DFT results

According to PBE+U, monoclinic Li5Fe2Cr5O12 in C2, no. 5 has a magnetic moment of 0.04 μB/atom. According to r2SCAN+rVV10, V3MnSe8 in R-3m (remark: not the ground state) has a magnetic moment of 0.54 μB/atom. At the HSE06 hybrid DFT level, tetragonal Gd2Au2In in P4/mbm, no. 127 shows a magnetic moment of 2.98 μB/atom. According to r2SCAN meta-GGA, monoclinic CoRuCu10 in Cm, no. 8 (ordered Imm2 structure) has a magnetic moment of 0.16 μB/atom. According to r2SCAN+rVV10, orthorhombic Sr2FeO3H in Immm, no. 71 has a magnetic moment of 0.58 μB/atom. According to r2SCAN meta-GGA, monoclinic Na2AuCoO4 in Pm, no. 6 (at 2 GPa) has a magnetic moment of 0.00 μB/atom. According to HSE12s, Lu4Sc2CoO12 in P1 has a magnetic moment of 0.16 μB/atom. At the PBEsol+SOC level, rhombohedral ScFeO3 in R-3c, no. 167 shows a magnetic moment of 0.20 μB/atom. At the DFT (PBEsol) level, orthorhombic Fe2CoNi4 in Imm2, no. 44 shows a magnetic moment of 1.32 μB/atom. At the mBEEF level, orthorhombic TaMoIr2Co4 in Amm2, no. 38 shows a magnetic moment of 0.41 μB/atom. At the rSCAN level, B2 CoSi (+1.6% uniaxial deformation along [001]) shows a magnetic moment of 0.45 μB/atom. Experimentally, unstrained FeCoPdNi (alloy, Fm-3m) has a saturation moment per atom of 1.453 μB (50 K, isothermal magnetization). At the WC level, FeCoPdNi in P2/m (+0.5% biaxial strain in the (001) plane) shows a magnetic moment of 1.39 μB/atom.